PBE gives Ge2Sb2Te5 [Cm, monoclinic] a lattice parameter a of 13.75 Å, a cell parameter along the b axis of 5.997 Å, a c-axis lattice parameter of 9.744 Å, a mass per unit volume of 5.827 g/cm³, an average distance from each atom to its closest neighbor of 2.862 Å and an avg. distance from Sb to its 6 NNs of 3.111 Å. In the lab, Ge2Sb2Te5 (phase not stated) shows a density of 6.15 g/cm³ (approximate).
PET-MAD-S 1.6+D3(BJ) (machine-learned potential) predicts that ordered In0.5Al0.25Ga0.25Sb [P-42m, tetragonal] has an E_mix (ref. InAlSb2 and InGaSb2, both P-4m2) of 1.773 meV atom⁻¹.
PBEsol predicts that Sn2GeSeTe2 [P3m1] has a polycrystalline shear modulus in the Voigt-Reuss-Hill approximation of 27.96 GPa, an aggregate Young's modulus Y (VRH) of 68.94 GPa, a C11 of 90.24 GPa and a C12 of 22.02 GPa.
vdW-DF2 predicts that a two-dimensional crystal of Cu2O4S [Fddd, orthorhombic] (1 monolayer) has a directional harmonic mean hole mass ⟨1/m_h*⟩⁻¹ of 2.232 m_e.
r2SCAN predicts that Ag2Sr [Imma, orthorhombic] has a lattice parameter a of 4.810 Å, a cell parameter along the b axis of 7.704 Å and a c-axis lattice parameter of 8.280 Å. As measured, Ag2Sr (Imma) has a = 4.817, b = 7.71, c = 8.263 Å (diffraction, on the paper's own axes).
LDA predicts that TaV2W3 [Cmmm] has an average DOS within approximately ±0.2 eV of the Fermi level of 0.763 states/eV per atom, a polycrystalline shear modulus in the Voigt-Reuss-Hill approximation of 98.47 GPa and an aggregate Young's modulus Y (VRH) of 263.8 GPa.
LDA predicts that a two-dimensional crystal of ordered Sb2S1.5Se1.5 [Pm, monoclinic] (1 monolayer) has a calculated direct gap E_g,dir of 1.057 eV. Experiment gives Sb2S1.5Se1.5 (alloy, Pnma) a band gap of 1.33 eV (nanostructure, optical absorption).
LDA gives Bi3SbSe2Te4 [Cm, monoclinic] (remark: doubtful: it includes the strain energy of another functional's geometry) a heat of formation of -0.22 eV/atom.
PBE+D3(BJ) gives Fe2AsCl [P4mm] a heat of formation of -0.07 eV/atom.
PBE predicts that a (110)-oriented surface of AlRu2Ta [P4/mmm, tetragonal] (thickness t = 8.8 Å) has an E_surf of 2.38 J/m^2.
MACE-MPA-0+D3(BJ) (machine-learned potential) gives TiSn2S4Se2 [Cm] an average volume per atom of 21.8 Å^3/atom.
HSE06@PBE gives LaO3Y [P3m1, trigonal] a calculated VBM–CBM gap of 5.94 eV.
PBE predicts that ordered Sc0.6Ga0.4N [C2/m, monoclinic] has a heat of formation of -1.10 eV/atom.
PBE predicts that a (100)-oriented surface of AuCoZr4 [I422, tetragonal] (thickness t = 13.3 Å) has an average DOS within approximately ±0.2 eV of the Fermi level of 1.300 states/eV per atom.
LDA gives neutral Va_{Te} in 2H-MoTe2 [P6_3/mmc, hexagonal] (-2% biaxial (0001) strain, 24-atom supercell, Te-rich conditions) an E_f of 2.79 eV.
PBE predicts that neutral Va_{Mg} (site 1 of 2) in ordered Mg0.75Zn0.25O [R-3m, rhombohedral] (32-site supercell) has a net spin magnetisation per cell of 0.080 μ_B and a largest single-site spin moment (m_max) of 0.013 μ_B.